1. trigonal Al6As3PSb2 in P3m1, 4 GPa: HSE06@PBE calculated band gap 1.2 eV
2. Ta10Ge5Si in Fmm2, +2.4% biaxial strain in the (001) plane, other dimensions held: DFT-PBEsol calculated band gap 0.0 eV
3. CsCl-type CsI in Pm-3m: DFT-PBE calculated band gap 3.8 eV; vs experimental value: band gap = 6.0 eV
4. trigonal Co3Fe2Ni in P3m1, biaxial ε_∥ = +3%, (11-20) plane: DFT-PBE calculated band gap 0.0 eV
5. inverse perovskite lithium strontium hydride: hybrid DFT (HSE06) calculated band gap 2.8 eV
6. orthorhombic AgAu7In3Ni5 in Amm2: r2SCAN+rVV10 calculated band gap 0.0 eV
7. C-type lanthanum sesquioxide, biaxial ε_∥ = +1.6%, (111) plane: HSE06@PBE calculated band gap 5.1 eV; vs experimental value: La2O3 (C-form, Ia-3): optical gap = 5.6 eV (film, onset of strong absorption, UV absorption edge)
8. Ga3AlN4 in Pm: RPBE calculated band gap 2.3 eV; vs experimental value: Al0.25Ga0.75N (alloy): optical gap = 4.2 eV (film, nanostructure, 10 K, approximate absorption edge, waveguide layer in GaN quantum dot heterostructure, photoluminescence excitation)
9. hexagonal zinc monoselenide (ZnSe) in P63mc, at the lattice parameters of ZnS: DFT-PBEsol calculated band gap 1.9 eV; vs experimental value: unstrained ZnSe (wurtzite, P63mc): band gap = 2.8 eV (0 K, direct)
10. trigonal As2Ga3P in P3m1, biaxially strained by +1.5% in the (0001) plane, cell otherwise fixed: GW (G0W0@PBEsol) calculated band gap 0.9 eV
11. cubic gallium mononitride, uniaxial strain ε = +1.6% along [001]: revPBE+D3 calculated band gap 1.5 eV; vs experimental value: unstrained GaN (F-43m): band gap = 3.28 eV
12. rutile germanium(IV) oxide: hybrid DFT (HSE06) calculated band gap 3.7 eV; vs experimental value: band gap = 4.68 eV (rutile)
13. orthorhombic AsGaInP in Pmm2, biaxial ε_∥ = -0.5%, (100) plane: GW (G0W0@PBE) calculated band gap 0.6 eV
14. rhombohedral GeMg2O6Si in R3: HSE06@PBE calculated band gap 6.5 eV
15. hexagonal aluminium orthophosphate (AlPO4) in P63mc, biaxial ε_∥ = +2.4%, (0001) plane: DFT-PBE calculated band gap 5.1 eV; vs experimental value: unstrained AlPO4 (phase not stated): optical gap = 8.1 eV
16. CoPS4, two-dimensional crystal: hybrid DFT (HSE06) calculated band gap 2.2 eV
17. tetragonal Cl3K2Na in I4/mmm, biaxially strained by -3% in the (001) plane, cell otherwise fixed: PBE+D3(BJ) calculated band gap 5.2 eV
18. hexagonal silicon(IV) oxide (SiO2) in P6322, biaxial ε_∥ = -1.2%, (10-10) plane: HSE06@PBE calculated band gap 7.3 eV; vs experimental value: unstrained SiO2 (quartz, P3121): band gap = 9.0 eV (approximate)
19. orthorhombic GeO8SiSn2 in Immm, biaxially strained by +3% in the (001) plane, cell otherwise fixed: PBE0@PBE calculated band gap 2.7 eV
20. orthorhombic B4Co3Ni5 in Amm2, biaxially strained by -3% in the (001) plane, cell otherwise fixed: DFT-PBE calculated band gap 0.0 eV
21. tetragonal Pb4S3SnTe2 in I4mm: TPSS (remark: doubtful: the gap is so narrow that the bands may be crossed or inverted) calculated band gap 0.1 eV
22. Cs6OBr4 in R-3c, -2.25% biaxial strain in the (10-10) plane, other dimensions held: PBE0 calculated band gap 3.9 eV
23. tetragonal Bi2SnSr in I4/mmm, uniaxial strain ε = +1.6% along [110]: DFT (r2SCAN) calculated band gap 0.0 eV
24. Si5GeN8 in Cc, -1.6% uniaxial strain along [100]: GFN1-xTB (tight binding) calculated band gap 4.1 eV